[r2SCAN+rVV10] HgAu₂GeTe₃S (No. 8): atomic volume = 28.3 Å^3/atom
[DFT-r2SCAN] TiSnO4 (Cmmm): atomic volume = 11.3 Å^3/atom
[r2SCAN+rVV10] HfBe₂ (No. 191): atomic volume = 13.0 Å^3/atom
[r2SCAN+U] FeTiO₃ (No. 9): atomic volume = 10.5 Å^3/atom; vs experiment: FeTiO3 (R-3): volume = 10.53 Å³/atom (diffraction)
[r2SCAN+rVV10] Ce₂Te₅ (No. 63): atomic volume = 31.3 Å^3/atom
[DFT-r2SCAN] Sc₅HfRh₆ (No. 65): atomic volume = 16.7 Å^3/atom
[HSE06+D3] chalcopyrite CdSnAs₂: atomic volume = 27.1 Å^3/atom
[r2SCAN+rVV10] Li4Ba3Si8 (C2/m): atomic volume = 21.4 Å^3/atom
[r2SCAN+rVV10] YSb₃Te₆ (No. 166), spin polarization neglected: atomic volume = 33.3 Å^3/atom
[DFT-r2SCAN] Cd₃UO₆ (No. 14): atomic volume = 13.6 Å^3/atom
[r2SCAN+rVV10] La₂Pt₄ZnSi₃ (No. 115): atomic volume = 18.3 Å^3/atom
[r2SCAN+rVV10] brannerite-type MgV₂O₆: atomic volume = 10.9 Å^3/atom; vs experiment: volume = 11.28 Å³/atom (diffraction)
[r2SCAN+rVV10] ordered In₀.₅Ga₀.₅Bi (No. 122): atomic volume = 34.5 Å^3/atom
[DFT-r2SCAN] SrZn₄Ge₃ (No. 123): atomic volume = 19.2 Å^3/atom
[r2SCAN+rVV10] AgScS₂ (No. 160): atomic volume = 20.6 Å^3/atom
[DFT-HSE06] La11LuIn20O48 (F222): atomic volume = 14.7 Å^3/atom
[r2SCAN+rVV10] K2Pt3SnSe6 (P-3m1): atomic volume = 26.3 Å^3/atom
[DFT-r2SCAN] YPd4 (Imma): atomic volume = 17.0 Å^3/atom
[r2SCAN+rVV10] Zr₂Hg₃In₃ (No. 47): atomic volume = 21.2 Å^3/atom
[HSE06+D3] NSF₃ (No. 62): atomic volume = 15.6 Å^3/atom
[DFT-r2SCAN] AgAsTeO₆ (No. 163): atomic volume = 12.9 Å^3/atom
[DFT-r2SCAN] ordered Cs₀.₅K₀.₅ClO₄ (No. 166): atomic volume = 17.1 Å^3/atom
[DFT-r2SCAN] Co4OsAl (C2/m): atomic volume = 12.0 Å^3/atom
[DFT-r2SCAN] Fe₅Al₃B₂ (No. 127): atomic volume = 10.7 Å^3/atom
[DFT-r2SCAN] SrSeO3 (Pnma): atomic volume = 15.3 Å^3/atom; vs experiment: SrSeO3 (P21/m): volume = 15.29 Å³/atom (295 K, diffraction)
[DFT-r2SCAN] BaAu₂F₈ (No. 82): atomic volume = 16.4 Å^3/atom; vs experiment: volume = 16.55 Å³/atom (diffraction)
[r2SCAN+rVV10] Li₂HgSiO₄ (No. 121): atomic volume = 10.9 Å^3/atom
[DFT-r2SCAN] Cu₅Al (No. 189): atomic volume = 11.8 Å^3/atom
[DFT-r2SCAN] Sr₃₂HfV₇N₃₂ (No. 1): atomic volume = 18.8 Å^3/atom
[DFT-r2SCAN] LiMnVO₄ (No. 63): atomic volume = 11.1 Å^3/atom; vs experiment: volume = 11.45 Å³/atom (297 K, diffraction)
[r2SCAN+rVV10] SrGeO₃ (No. 14): atomic volume = 14.6 Å^3/atom; vs experiment: SrGeO3 (C2/c): volume = 15.91 Å³/atom (293 K, diffraction)
[DFT-r2SCAN] Rb₂Zn₃O₄ (No. 15): atomic volume = 15.4 Å^3/atom